Measurements on TaC (Fm-3m) find a volume of 11.04 Å³/atom (diffraction). According to WC, cubic tantalum carbide has a V/N of 11 Å^3/atom. According to PBE+D3(BJ)-ATM, Cu6Ir3Pt in P-6m2, no. 187 (at 6 gigapascals) has a V/N of 13 Å^3/atom. According to PBE+U, MgCrBO4 in Ccc2 has a V/N of 11 Å^3/atom. At the Stillinger-Weber (force field) level, CdZn3Se3Te in Cm, no. 8 (-1.2% [010] uniaxial strain) shows a V/N of 25 Å^3/atom. At the SevenNet-l3i5+D3(BJ) (machine-learned potential) level, Cu2SnGeO6 in R3, no. 146 shows a V/N of 10 Å^3/atom. In experiments on TiSe (P63/mmc), the volume is 17.06 Å³/atom (diffraction). At the GGA-PBEsol level, TiSe (titanium monoselenide) in P6_3/mmc, no. 194 shows a V/N of 17 Å^3/atom. At the GGA-PBE level, Pt2TaSi in Pmc21 (+1.5% uniaxial strain along [001]) shows a V/N of 16 Å^3/atom. At the GGA-PBE level, HfSi2O6 in C222, no. 21 (-1.6% (100) biaxial strain) shows a V/N of 17 Å^3/atom. According to MACE-MPA-0 (machine-learned potential), YScO3 (yttrium scandate) in R-3c, no. 167 has a V/N of 13 Å^3/atom. As measured, CdF2 (Fm-3m) at ambient pressure has a volume of 13.03 Å³/atom (diffraction). At the r²SCAN level, fluorite cadmium fluoride (at 1.5 gigapascals) shows a V/N of 13 Å^3/atom. Experimentally, SiC (R3m) at ambient pressure has a volume of 10.33 Å³/atom (diffraction). At the r²SCAN level, 4H-silicon carbide in P6_3mc, no. 186 (at 3 gigapascals) shows a V/N of 10 Å^3/atom. When ZrSi (Pnma) is measured, the volume is 17.41 Å³/atom (diffraction). At the PET-OMAD-S (machine-learned potential) level, alpha-zirconium monosilicide shows a V/N of 17 Å^3/atom. Experiment gives unstrained FeGa3 (P42/mnm) a volume of 16.12 Å³/atom (diffraction). According to PET-OMat-S (machine-learned potential), FeGa3 (iron trigallide) in P4_2/mnm, no. 136 (-1.2% (001) biaxial strain) has a V/N of 16 Å^3/atom. At the GGA-PBE level, Ta2VMn in P2/m, no. 10 (+2% (001) biaxial strain) shows a V/N of 16 Å^3/atom. In experiments on BiScO3 (C2) at ambient pressure, the volume is 13.73 Å³/atom (diffraction). According to GGA-PBE, BiScO3 (bismuth scandate) in R3c, no. 161 (at 2.5 gigapascals) has a V/N of 14 Å^3/atom. According to GGA-PBE, PbTi2SnO6 in P4/mmm, no. 123 (at 3 gigapascals) has a V/N of 12 Å^3/atom. According to PBE+D3(BJ), ordered AlSe0.5S0.5 in R3m, no. 160 has a V/N of 23 Å^3/atom. According to MACE-MPA-0 (machine-learned potential), TiTaSi2 in Pmm2, no. 25 has a V/N of 15 Å^3/atom. At the SevenNet-0 (machine-learned potential) level, MnCoSn4 in I422 (remark: not the ground state) shows a V/N of 19 Å^3/atom. As measured, unstrained Mo3Os (Pm-3n) has a volume of 15.33 Å³/atom (diffraction). According to GGA-PBEsol, Cr3Si-type Mo3Os (+1.2% (001) biaxial strain) has a V/N of 15 Å^3/atom. At the r2SCAN+rVV10 level, ordered AlP0.5As0.5 in P-4m2, no. 115 shows a V/N of 22 Å^3/atom. According to r²SCAN, Cs4Sn3S3 in Fmm2, no. 42 has a V/N of 41 Å^3/atom. At the vdW-DF-C09 level, Zr3Ti3Hg2 in R32 (+2% biaxial strain in the (10-10) plane) shows a V/N of 19 Å^3/atom. At the PET-MAD-S 1.6 (machine-learned potential) level, Li4AlTaO6 in Amm2, no. 38 (-3% (100) biaxial strain) shows a V/N of 10 Å^3/atom.